According to anisotropic Eliashberg theory in r2SCAN, AgAu₂ intermetallic (I4/mmm) has a superconducting temperature by anisotropic Eliashberg theory in r2SCAN of 0.0 K.
According to an optimally tuned hybrid (PBE-based), SnBa₄S₄F₄ (I4̄2m) has a tuned share of exact exchange at short range of 30.6 % and a spread of the Wannier function that it's tuned on of 3.60 Å².
According to r2SCAN+rVV10, sodium lithium calcium phosphide (Na₂Li₂CaP₂) (R3̄m) has a computed band gap of 1.61 eV.
According to r2SCAN, calcium carbide (Ca₂C₃) (C2/m) has a least direct gap in r2SCAN, from whose bands the model starts of 1.51 eV.
According to r2SCAN+rVV10, KBC₄N₄ (I4₁/a) (remark: without LO-TO splitting) has a highest zone-center phonon frequency of 2299 cm-1.
According to r2SCAN, BaZnIn₃ intermetallic (I4mm) has a formation energy of -0.48 eV/atom.
At the a calculation of effective masses (r2SCAN on HSE06's structure, without spin-orbit coupling) level, LiLuO2 (I41/amd) shows a mean hole mass of 1.20 mₑ, a density-of-states mass of the electrons of 0.45 mₑ, an electron mass in the lightest direction of 0.36 mₑ, an electron mass in the heaviest direction of 0.52 mₑ, an electrons' distance to the next band at their edge of 0.68 eV and a density-of-states mass of the holes of 4.19 mₑ.
According to r2SCAN, La2WO6 (Ccce) has a net magnetic moment of 0.00 μB/atom.
At the r2SCAN+rVV10 level, Sn2OBr2 (C2/m) shows a highest vibration at Γ, without the longitudinal shift of 612 cm⁻¹, a strongest Raman line between 120 and 400 cm⁻¹ of 151 cm⁻¹, a scattering efficiency of the strongest Raman line between 120 and 400 cm⁻¹ of 1204.8 10⁻⁹ per cm and steradian, a scattering efficiency of all the Raman lines between 120 and 400 cm⁻¹, longitudinal ones aside of 1516.9 10⁻⁹ per cm and steradian and a share of the strongest Raman line between 120 and 400 cm⁻¹ in the spectrum's area of 28 %.
In the lab, AgI (P63mc) shows a highest zone-centre phonon of 112 cm⁻¹ (nanostructure, Raman scattering). At the r2SCAN, harmonic level, rock salt AgI (element: Ag) shows a lowest optical phonon at Γ (negative if imaginary) by r2SCAN of 58 cm⁻¹, a highest phonon at Γ without the LO shift by r2SCAN of 58 cm⁻¹, a lowest phonon among the waves that double the cell (negative if imaginary) by r2SCAN of 22 cm⁻¹, a most imaginary phonon (negative, or 0 if there is none) by r2SCAN of 0 cm⁻¹, a top of the phonon spectrum by r2SCAN of 104 cm⁻¹ and a mean phonon frequency by r2SCAN of 61 cm⁻¹.
At the r2SCAN level, HgB2Se4 (I-4) shows a density of 6.25 g/cm³, an energy above competing phases of 63 meV/atom and a cohesive energy of 3.44 eV/atom.
According to r2SCAN, Cd₂LiSbTe (P4̄m2) has a net magnetic moment of 0.00 μB/atom.